Crystal  Space group  Case  Method  Remark  Result  observed
rock-salt cadmium oxide (001)  -  14.1 Å thick layer  r2SCAN meta-GGA  -  theoretical band gap 0.2 eV  bulk CdO (Fm-3m): optical gap 2.1 eV (mostly optical gaps, may exceed electronic gap)
ordered Ga0.75Al0.25As  Pmm2, No. 25  V_As^{0} (next to 4 Ga), 32-atom cell, chemical potentials of the pure elements  PET-OMat-S (machine-learned potential)  -  defect formation enthalpy ΔH_f 3.0 eV  -
tin dioxide (10-10)  P3_121, No. 152  10.6 Å thick layer  SevenNet-l3i5 (machine-learned potential)  -  surface energy 0.2 J m⁻²  -
ordered Ta0.5Nb0.5N (100)  Imm2, No. 44  4.4 Å thick layer  DFT (PBEsol)  -  surface energy 3.4 J m⁻²  -
AuFeCr2Te6  R3, No. 146  V_Cr^{0} (7-fold site), 30-atom cell, chemical potentials of the pure elements  rVV10  -  defect formation enthalpy ΔH_f 0.4 eV  -
ordered YCI0.5Br0.5  -  ultrathin sheet  DFT (PBE)  doubtful: it includes the strain energy of another functional's geometry  alloy formation energy referenced to the corresponding YCI and YCBr sheets 0.264 meV atom⁻¹  -
IrNiGe2 (100)  Pmn2_1, No. 31  5.4 Å thick layer  DFT (PBE)  -  density of states within about 0.2 eV of the Fermi energy 0.507 states/eV per atom  -
ordered W0.5Mo0.5O3  Pmc2_1, No. 26  ultrathin sheet, 1L nanosheet  DFT (PBE)  -  average electron effective mass 0.49 mₑ  -
Ba2ZnO3  C2/c, No. 15  -  DFT (PBEsol)  -  unit-cell parameter a 5.826 Å; b 11.38 Å; cell parameter along the c axis 12.56 Å  a = 5.833, b = 11.376, c = 12.585 Å (cell quoted from Z. Anorg. Allg. Chem. 612, on the paper's own axes)
PtCu2Al2 (001)  C2/m, No. 12  4.5 Å thick layer  DFT (PBE)  -  average nearest-neighbor distance ⟨d_NN⟩ 2.507 Å; geometric slab thickness excluding atomic radii 3.012 Å; closest atom–atom distance 2.479 Å  -
PtAuGe8  C222  -  DFT (PBEsol)  -  D_calc 8.942 g/cm³; average nearest-neighbor distance ⟨d_NN⟩ 2.598 Å; unit-cell parameter a 5.917 Å; b 10.45 Å; cell parameter along the c axis 5.843 Å; mean interatomic distance between germanium and its 4 nearest neighbouring atoms 2.627 Å  -
ordered Mg0.4Cd0.4Hg0.2S  R3m, No. 160  -  DFT (PBEsol)  -  average electron effective mass 0.13 mₑ  -
rock-salt strontium oxide (110)  Fm-3m, No. 225  7.2 Å thick layer  DFT-LDA  -  electron affinity χ 1.5 eV  SrO (Fm-3m): electron affinity 1 eV
InS  P63/mmc  sheet, 1 layer  PBE+D3(BJ)  -  average electron effective mass 0.25 mₑ  -
magnesium oxide (100)  P4_2/mnm, No. 136  13.9 Å thick layer  DFT (PBE)  -  surface energy 0.9 J m⁻²  MgO (Fm-3m): surface energy 1.15 J/m² ((100) face, 293 K, effective fracture surface energy, may include plastic work, cleavage)
4H-silver (0001)  -  4.7 Å thick layer  DFT (PBEsol)  -  density of states within about 0.2 eV of the Fermi energy 0.294 states/eV per atom  -
ordered WSe1.5Te0.5  P-3m1, No. 164  I_Se (site 1 of 3), 1 in every 18 substituted  PBE+D3(BJ)  -  energy of substitution 1.7 eV  -
HfZrCrN3  P3m1, No. 156  V_Cr^{0}, 24 atoms/cell  rSCAN  -  density of states within about 0.4 eV of the Fermi energy 0.263 states/eV per atom; spin polarization ratio near the Fermi energy -4.18 %; total spin moment m_s of the cell 5.901 Bohr magnetons; maximum local spin moment 2.315 Bohr magnetons  -
Ga2AlSbAs2 (100)  I-4m2, No. 119  8.2 Å thick layer  r2SCAN meta-GGA  -  surface energy 0.7 J m⁻²  -
TaVRu2 (110)  P4/mmm, No. 123  6.2 Å thick layer  r2SCAN meta-GGA  -  average nearest-neighbor distance ⟨d_NN⟩ 2.578 Å; geometric slab thickness excluding atomic radii 4.229 Å; closest atom–atom distance 2.510 Å  -
ordered YSc1.5Ga0.5N3  P3m1, No. 156  -  DFT (PBEsol)  -  unit-cell parameter a 3.245 Å; cell parameter along the c axis 15.66 Å  -
phenacite-type germanium nitride (0001)  -  4.7 Å thick layer  DFT (PBE)  -  average nearest-neighbor distance ⟨d_NN⟩ 1.815 Å; geometric slab thickness excluding atomic radii 3.849 Å; closest atom–atom distance 1.762 Å  -
Ti2N2O (110)  Cmc2_1, No. 36  15.6 Å thick layer  DFT (PBE)  doubtful: the cells may differ in a second way, such as a distortion that only some of them made, so their differences needn't come from the stated change  surface energy 0.5 J m⁻²  -
LuVS4  I4_1/amd, No. 141  -  SevenNet-0 (machine-learned potential)  -  average volume per atom 24 A^3/atom  -
trirutile iron tellurate (001)  -  17.9 Å thick layer  PBE+U  not the ground state  net magnetic moment μ 1.1 μ_B/atom  -
gallium phosphide (110)  -  7.7 Å thick layer  SevenNet-l3i5 (machine-learned potential)  -  surface energy 0.7 J m⁻²  surface energy 1.9 J/m² (zinc-blende, (110) face)
C54 titanium disilicide (001)  -  8.6 Å thick layer  DFT (PBE)  -  density of states within about 0.2 eV of the Fermi energy 0.771 states/eV per atom  -
InAl2As3  I-4m2  -  GFN1-xTB (tight binding)  doubtful: it relaxed to a cell whose proportions differ from the given one's by over 8%  average volume per atom 23 A^3/atom  -
magnesium tin nitride  P-6m2, No. 187  S_N (next to 3 Mg and 2 Sn), 1 in every 16 substituted  DFT (PBE)  -  density of states within about 0.4 eV of the Fermi energy 0.049 states/eV per atom  -
ordered Ge0.5Si0.5O2 (110)  C222_1, No. 20  10.0 Å thick layer  PBE0@PBE  -  ionization potential 9.8 eV  -
ordered In0.75Ga0.25P0.75As0.25  Pmm2, No. 25  Cd_In (next to 1 As and 3 P), doped with 16.7% cadmium  MS2  -  theoretical widest gap in the density of states around E_F 0.794 eV; theoretical E_LUMO − E_HOMO 0.000 eV  -
bismuth sulfide  R-3m, No. 166  ultrathin sheet, N = 3 layers  r2SCAN+D3(BJ)  -  average nearest-neighbor distance ⟨d_NN⟩ 2.773 Å; out-of-plane distance between the outermost atoms 25.35 Å; mean interlayer spacing ⟨d⟩ 9.376 Å  -